First-principles data

Task: estimate the hybrid DFT (HSE06) result for Na4Br3Cl (Pm-3m) (on the lattice of Ag4Br3Cl).
Answer: computed band gap 5.8 eV

Task: estimate the HSE03 result for a sheet of Sn2Ge2SeTe3 (remark: doubtful: the step to a band edge, which was taken from another method's bands, may not hold here).
Answer: computed band gap 0.5 eV

Task: estimate the PBE+D3(BJ) result for Al2GaInSe6 (P-3m1) (-1.5% biaxial strain in the (10-10) plane).
Answer: computed band gap 0.0 eV

Task: estimate the WC result for Mo2NbCN2 (P-6m2).
Answer: computed band gap 0.0 eV

Q: What does HSE06@PBE give for In3GaO6 (R3) (-3% biaxial strain in the (0001) plane)?
A: The computed band gap is 3.1 eV.

Task: estimate the PBE0@PBE result for InB2N3 (Cm).
Answer: computed band gap 4.3 eV

Task: estimate the DFT (PBE) result for MoReS2Se2 (Cm).
Answer: computed band gap 0.0 eV

Task: estimate the DFT (LDA) result for copper(I) tetrathiophosphate (Pc).
Answer: computed band gap 0.0 eV

Task: estimate the HSE06@PBE result for GaAlB2N4 (Amm2) (-1% uniaxial strain along [100]).
Answer: computed band gap 4.3 eV

Task: estimate the GW (G₀W₀@PBE) result for beta-disodium disulfide (P63/mmc) (+1% uniaxial strain along [0001], other dimensions held).
Answer: computed band gap 2.8 eV

Q: What does DFT (LDA) give for VTi2HfO8 (Cmmm) (-0.8% biaxial strain in the (010) plane)?
A: The computed band gap is 0.0 eV.

Task: estimate the r²SCANh result for SnNiLa2O6 (P21/c).
Answer: computed band gap 3.9 eV

Q: What does PBE+D3(BJ) give for ReMoW2Te8 (Pm) (at 6 GPa)?
A: The computed band gap is 0.0 eV.

Q: What does r²SCAN+rVV10 give for Sn5Ge4Si (R3m)?
A: The computed band gap is 0.0 eV.

Q: What does rSCAN give for BiAgPI (Pm) (at 1.5 GPa)?
A: The computed band gap is 0.0 eV.

Q: What does DFT (PBE) give for PtNi (P3m1) (+1.6% biaxial strain in the (11-20) plane)?
A: The computed band gap is 0.0 eV.
When unstrained Pt0.5Ni0.5 (alloy, disordered fcc, Fm-3m) is measured, the band gap is 0 eV (a metal, no gap).

Task: estimate the DFT (PBEsol) result for ZrNbO4 (P-4m2) (-1.5% biaxial strain in the (110) plane).
Answer: computed band gap 0.0 eV

Task: estimate the WC result for rock-salt calcium monosulfide (at 1.5 GPa).
Answer: computed band gap 2.6 eV
Experiment gives CaS (NaCl type, Fm-3m) at ambient pressure a band gap of 4.43 eV (single crystal, 2 K, indirect, X conduction band to Γ valence band).

Task: estimate the PBE+D3(BJ) result for Sb4SSe3I4 (Pm).
Answer: computed band gap 1.3 eV

Q: What does HSE06@PBE give for InLiPI (R3m) (at 2 GPa)?
A: The computed band gap is 1.1 eV.

Task: estimate the GW (G₀W₀@PBE) result for ZnMgO2 (P3m1) (-4.5% biaxial strain in the (0001) plane).
Answer: computed band gap 3.5 eV
Measurements on ZnMgO2 (alloy, P63mc) find a band gap of 4.5 eV (film).

Task: estimate the HSEsol result for copper tantalum selenide (P-43m).
Answer: computed band gap 2.5 eV
Experiment gives Cu3TaSe4 (P-43m) a band gap of 2.43 eV (powder, optical absorption).

Q: What does HSE06@PBE give for BaSrMg4Bi4 (P-3m1) (+2.4% uniaxial strain along [1-100])?
A: The computed band gap is 0.9 eV.

Q: What does hybrid DFT (HSE06) give for CdMgSn2O6 (R3) (-1.2% biaxial strain in the (11-20) plane)?
A: The computed band gap is 3.2 eV.

Task: estimate the PBE0 result for Ti3HfO8 (Immm).
Answer: computed band gap 4.1 eV

Task: estimate the hybrid DFT (HSE06) result for CdPbTe2 (P-4m2).
Answer: computed band gap 1.1 eV

Q: What does hybrid DFT (HSE06) give for rutile HfO2 (P42/mnm)?
A: The computed band gap is 5.5 eV.
In experiments on HfO2 (phase not stated), the band gap is 5.6 eV (approximate, gate dielectric).

Q: What does PBEsol+D3(BJ) give for GaAlN2 (P3m1) (+2% biaxial strain in the (0001) plane, other dimensions held)?
A: The computed band gap is 2.4 eV.

Task: estimate the rSCAN result for yttrium orthotantalate (P-4m2).
Answer: computed band gap 2.8 eV
When YTaO4 (phase not stated) is measured, the optical gap is 5.2 eV (luminescence excitation spectrum).

Task: estimate the DFT (PBE) result for TiZrHf2N4 (Cm) (+1.6% biaxial strain in the (001) plane).
Answer: computed band gap 0.0 eV

Task: estimate the PW91 result for HfSiC2 (P3m1) (-3% biaxial strain in the (0001) plane).
Answer: computed band gap 0.7 eV

Task: estimate the HSE06@PBE result for SrBiO3 (P21/c).
Answer: computed band gap 1.1 eV